Task: estimate the HSE06 result for cubic rubidium hexaiodostannate.
Answer: calculated smallest valence-to-conduction band gap at the same k-point 0.915 eV

Q: What does r²SCAN give for FeCo3 [C2/m, #12]?
A: The electronic DOS in a window of about ±0.2 eV centered on the Fermi energy is 0.689 states/eV per atom, the Fermi velocity averaged over the Fermi surface is 3.910 10⁵ m/s, the near-E_F spin polarization is -61.92 % and the highest spin moment of any atom is 2.856 μ_B.

Task: estimate the PBEsol result for ordered In0.5Al0.5N [R-3m, #166] (-0.5% biaxial strain in the (0001) plane).
Answer: strain energy E_s 0.896 meV per atom and average in-plane normal stress (+ tensile, − compressive) -2.593 GPa

Task: estimate the PBE+D3 result for ordered Na0.5Li0.5Sn2As2 [P2/m, #10].
Answer: electronic DOS in a window of about ±0.2 eV centered on the Fermi energy 0.301 states/eV per atom

Task: estimate the PBE result for a two-dimensional crystal of WPI (remark: doubtful).
Answer: work function Φ 4.9 eV

Q: What does MEAM (force field) give for TiAl3-type VPd3 (+1.2% biaxial strain in the (001) plane)?
A: The volume per atom is 15 Å3/atom.
Measurements on unstrained VPd3 (I4/mmm) find a volume of 14.34 Å³/atom (diffraction).

Task: estimate the r²SCAN result for MnFePt2 [P4/mmm, #123] (remark: not the ground state).
Answer: magnetic moment 2.0 μB/atom

Task: estimate the PET-OMat-S (machine-learned potential) result for Co2Pd2Fe [R3m, #160] (remark: without LO-TO splitting).
Answer: highest-frequency Γ mode without LO–TO splitting 253 cm^-1

Task: estimate the PBE result for ordered Ta0.5Nb0.5Co3 [P4/mmm, #123] (remark: doubtful: it includes the strain energy of another functional's geometry).
Answer: formation energy per atom -0.1 eV atom⁻¹

Task: estimate the SevenNet-l3i5 (machine-learned potential) result for InSi2VO8 [I-4m2].
Answer: volume per atom 11 Å3/atom

Task: estimate the LDA result for VMo2S3Se3 [P3m1] (on the lattice of NbMo2S3Se3).
Answer: electronic DOS in a window of about ±0.2 eV centered on the Fermi energy 0.321 states/eV per atom, near-E_F spin polarization -19.59 % and highest spin moment of any atom 0.406 μ_B

Task: estimate the PET-OMAD-S (machine-learned potential) result for Li3Zr2Ir3B [R3m, #160] (-0.75% uniaxial strain along [0001]).
Answer: volume per atom 14 Å3/atom

Q: What does LDA give for rock-salt lead(II) selenide?
A: The isotropic shear modulus μ (Hill approximation) is 33.38 GPa, the Young's modulus (Voigt–Reuss–Hill average) is 84.54 GPa, the elastic tensor component C11 is 153.3 GPa, the elastic tensor component C12 is 13.82 GPa and the elastic tensor component C44 is 19.38 GPa.
When it is measured, the shear modulus is 25.3 GPa (300 K, ultrasonic pulse-echo), the Young's modulus is 65.2 GPa (rock salt, ultrasonic sound velocity), the C11 is 124 GPa (300 K), the C12 is 19.7 GPa (rock salt, 77.4 K) and the C44 is 15.91 GPa (298 K).

Task: estimate the LDA result for Zr3CN [R3c, #161] (+3% biaxial strain in the (0001) plane).
Answer: electronic DOS in a window of about ±0.2 eV centered on the Fermi energy 0.781 states/eV per atom

Task: estimate the PBE result for MnFe2PdNi8 [P4mm, #99] (-0.75% uniaxial strain along [001]).
Answer: volume per atom 12 Å3/atom

Q: What does LDA give for HfTiSi2 [Pmc21]?
A: The longest Hf bond length in the first coordination shell is 2.862 angstrom.

Task: estimate the PBEsol result for FeB2 (iron diboride) [Pnma, #62] (-1% biaxial strain in the (010) plane).
Answer: volume per atom 7 Å3/atom
Measurements on unstrained FeB2 (P6/mmm) find a volume of 8.12 Å³/atom (diffraction).

Task: estimate the r²SCAN+SOC result for SnSi2O6 [C222, #21] (on the lattice of GeSi2O6).
Answer: calculated smallest valence-to-conduction band gap at the same k-point 3.922 eV

Q: What does PBE give for ErS (erbium monosulfide) [F-43m, #216] (-0.75% biaxial strain in the (001) plane)?
A: The magnetic moment is 1.2 μB/atom.

Task: estimate the vdW-DF-C09 result for orthorhombic La2TiO5 (-1% biaxial strain in the (010) plane).
Answer: calculated VBM–CBM gap 3.4 eV

Task: estimate the PET-OMAD-S (machine-learned potential) result for ordered Si0.5Ge0.5 [P3m1, #156] (-2% uniaxial strain along [0001]) (remark: without LO-TO splitting).
Answer: highest-frequency Γ mode without LO–TO splitting 477 cm^-1
Measurements on Si0.5Ge0.5 (diamond-type random alloy, Fd-3m) find a highest zone-centre phonon of 490 cm⁻¹ (film, 300 K, Raman scattering).

Q: What does PBEsol give for ordered Si0.5Sn0.5 [Pmm2, #25]?
A: The formation energy per atom is 0.2 eV atom⁻¹.

Q: What does PBE+U give for Eu2FeAl8 [P4/mmm]?
A: The highest spin moment of any atom is 6.670 μ_B.

Task: estimate the PBE result for P4As [I4/mmm, #139].
Answer: volume per atom 18 Å3/atom

Task: estimate the r²SCAN+rVV10 result for tetragonal barium titanium oxide [P4mm, #99].
Answer: formation energy per atom -3.5 eV atom⁻¹
When it is measured, the formation enthalpy is -1659.8 kJ/mol (298 K).

Task: estimate the PBE result for MoCoSi [F-43m].
Answer: electronic DOS in a window of about ±0.2 eV centered on the Fermi energy 1.471 states/eV per atom, Fermi velocity averaged over the Fermi surface 1.836 10⁵ m/s, near-E_F spin polarization 11.00 % and highest spin moment of any atom 0.096 μ_B

Task: estimate the r²SCAN result for AgIn [Imma, #74].
Answer: electronic DOS in a window of about ±0.4 eV centered on the Fermi energy 0.303 states/eV per atom

Q: What does r²SCAN+rVV10 give for ZrHf2S4Se2 [P3m1, #156] (-1% biaxial strain in the (0001) plane)?
A: The calculated VBM–CBM gap is 0.6 eV.

Task: estimate the PBE result for ordered Hf0.75Zr0.25O2 [Amm2, #38] (+1.5% biaxial strain in the (001) plane, other dimensions held).
Answer: average in-plane normal stress (+ tensile, − compressive) 8.191 GPa

Task: estimate the PET-OMAD-S (machine-learned potential) result for Zn6AlSb [R-3m, #166] (remark: without LO-TO splitting).
Answer: highest-frequency Γ mode without LO–TO splitting 210 cm^-1

Task: estimate the r²SCAN+rVV10 result for BAs (boron arsenide) [P6_3/mmc, #194] (+1% biaxial strain in the (0001) plane, other dimensions held) (remark: doubtful: the gap is so narrow that the bands may be crossed or inverted).
Answer: calculated VBM–CBM gap 0.1 eV
As measured, unstrained BAs (cubic (zinc blende), F-43m) has a band gap of 1.82 eV (single crystal, 300 K, UV-visible absorption).

Q: What does rev-vdW-DF2 give for Cd2ZnF6 [Immm, #71] (at 3 GPa)?
A: The average electron effective mass is 0.38 m₀.